Crystal; Symmetry; System; Method; Remark; Result; experimental value
Li2PdO2; #71; N incorporated on the O sublattice, dopant: N, 6.25%; DFT (PBE); -; "a-axis length 3.023 Å; lattice parameter b 3.802 Å; cell length c 9.300 Å; mean dopant-site bond length (CN = 6) 2.058 Å; relative change in volume per atom 0.548 %"; -
ZrTi3Si4; Pm; Al substituting for Si (site 1 of 4), 12.5% Al; DFT (PBEsol); -; "a-axis length 5.092 Å; lattice parameter b 3.678 Å; cell length c 6.620 Å; mean dopant-site bond length (CN = 9) 2.654 Å; relative change in volume per atom 1.614 %"; -
LiInOTe; #25; -; DFT (LDA); -; "a-axis length 3.719 Å; lattice parameter b 4.059 Å; cell length c 5.306 Å"; -
GaAlO3; #148; -; DFT (PBEsol); -; "a-axis length 4.888 Å; cell length c 13.26 Å; crystal density 5.253 g/cm³; average nearest-neighbor distance 1.885 Å; mean separation ⟨d⟩ between aluminum and its 6 closest neighbors 1.919 Å"; -
NiCu2; -; (010) film, film thickness ~7 Å; DFT (PBE); -; "a-axis length 2.532 Å; lattice parameter b 7.611 Å; average nearest-neighbor distance 2.488 Å; thickness between the outermost atoms 5.330 Å"; -
Sr3As2O8; #166; Sn incorporated on the As sublattice, substituted fraction x = 1/4; DFT (r2SCAN); -; "a-axis length 5.626 Å; cell length c 20.40 Å; mean dopant-site bond length (CN = 4) 1.928 Å; relative change in volume per atom 3.033 %"; -
HfZrSnS6; #156; Se incorporated on the S sublattice (site 2 of 6), substituted fraction x = 1/24; PBE+D3(BJ); -; "a-axis length 3.639 Å; cell length c 17.36 Å; mean dopant-site bond length (CN = 3) 2.678 Å; relative change in volume per atom 0.746 %"; -
Tl4InNbS6; #8; P incorporated on the S sublattice (site 1 of 6), dopant: P, 16.7%; rev-vdW-DF2; -; "a-axis length 21.39 Å; lattice parameter b 3.981 Å; cell length c 7.350 Å; average distance from the impurity site to its closest neighbour 2.406 Å; relative change in volume per atom -0.889 %"; -
GaAlNAs; Pmm2; C substituting for N, 25% C; DFT (PBE); -; "a-axis length 3.409 Å; lattice parameter b 3.659 Å; cell length c 5.350 Å; mean dopant-site bond length (CN = 4) 2.004 Å; relative change in volume per atom 0.793 %"; -
Sn2GeSe6; -; sheet; DFT (PBEsol); -; "a-axis length 3.729 Å; lattice parameter b 19.35 Å; thickness between the outermost atoms 3.221 Å"; -
ZrSnS2Se2; Pm; -; PBE+D3(BJ); -; "a-axis length 5.940 Å; lattice parameter b 3.697 Å; cell length c 6.568 Å; crystal density 4.975 g/cm³; average nearest-neighbor distance 2.585 Å; lattice angle β of the conventional cell 91.30 deg"; -
MnNi2Ge2; #63; -; DFT (LDA); doubtful: a label or description may not fit the structure that was computed; "a-axis length 3.961 Å; lattice parameter b 6.670 Å; cell length c 9.616 Å; crystal density 8.304 g/cm³; average nearest-neighbor distance 2.309 Å; shortest interatomic contact 2.250 Å"; -
Ta5Si3; #69; As incorporated on the Si sublattice (9-fold site), substituted fraction x = 1/12; DFT (PBEsol); -; "a-axis length 9.201 Å; lattice parameter b 9.225 Å; cell length c 11.83 Å; mean dopant-site bond length (CN = 9) 2.609 Å; relative change in volume per atom 0.350 %"; -
B2 ScAl; -; -; DFT (r2SCAN); -; a-axis length 3.370 Å; a = 3.45 Å (CsCl type, 298 K)
orthorhombic SiS2; #72; -; r2SCAN+D3(BJ); -; "a-axis length 5.485 Å; lattice parameter b 9.580 Å; cell length c 5.512 Å"; a = 5.564 Å (structure determination, on the paper's own axes)
ordered GaAs0.5Sb0.5; #156; S incorporated on the As sublattice, dopant: S, 25%; DFT (r2SCAN); -; "a-axis length 4.199 Å; cell length c 6.798 Å; mean dopant-site bond length (CN = 4) 2.524 Å; relative change in volume per atom 0.568 %"; -
ordered Hf0.5Ti0.5O2; #31; Sc incorporated on the Ti sublattice, substituted fraction x = 1/4; DFT (PBEsol); -; "a-axis length 3.925 Å; lattice parameter b 6.323 Å; cell length c 9.244 Å; mean dopant-site bond length (CN = 5) 2.041 Å; relative change in volume per atom 2.623 %"; -
ordered Mg0.25Zn0.75O; #6; -; DFT (PBEsol); -; "a-axis length 5.186 Å; lattice parameter b 3.251 Å; cell length c 5.601 Å; crystal density 5.002 g/cm³; average nearest-neighbor distance 1.968 Å; mean separation ⟨d⟩ between magnesium and its 4 closest neighbors 1.968 Å"; -
Sc2Ge2Te5; #164; Br incorporated on the Te sublattice (next to 6 Ge), substituted fraction x = 1/20; rev-vdW-DF2; -; "a-axis length 4.166 Å; cell length c 17.10 Å; mean dopant-site bond length (CN = 6) 3.031 Å; relative change in volume per atom 0.081 %"; -
Au2In3Sn; R-3m; Cd substituting for Au (next to 5 In and 3 Sn), 25% Cd; DFT (r2SCAN); -; "a-axis length 4.698 Å; cell length c 46.76 Å; mean dopant-site bond length (CN = 8) 2.978 Å; relative change in volume per atom 3.320 %"; -
SnC; #186; B incorporated on the C sublattice (site 1 of 2), substituted fraction x = 1/16; DFT (r2SCAN); -; "a-axis length 3.574 Å; cell length c 11.74 Å; mean dopant-site bond length (CN = 4) 2.213 Å; relative change in volume per atom 0.902 %"; -
GeSi2N4; #74; S incorporated on the N sublattice (next to 1 Ge and 3 Si), substituted fraction x = 1/16; DFT (r2SCAN); -; "a-axis length 5.666 Å; lattice parameter b 5.683 Å; cell length c 8.058 Å; mean dopant-site bond length (CN = 4) 2.212 Å; relative change in volume per atom 5.254 %"; -
Sc4Al3N7; #71; C incorporated on the N sublattice (next to 6 Al), dopant: C, 14.3%; DFT (PBEsol); -; "a-axis length 3.024 Å; lattice parameter b 4.403 Å; cell length c 21.48 Å; mean dopant-site bond length (CN = 6) 2.159 Å; relative change in volume per atom 2.054 %"; -
Li3As; #194; -; DFT (PBEsol); -; "a-axis length 4.357 Å; cell length c 7.778 Å; crystal density 2.486 g/cm³; mean separation ⟨d⟩ between arsenic and its 11 closest neighbors 2.700 Å"; a = 4.39, c = 7.81 Å (Na3As type), density 2.42 g/cm³ (hexagonal, calculated from crystal structure)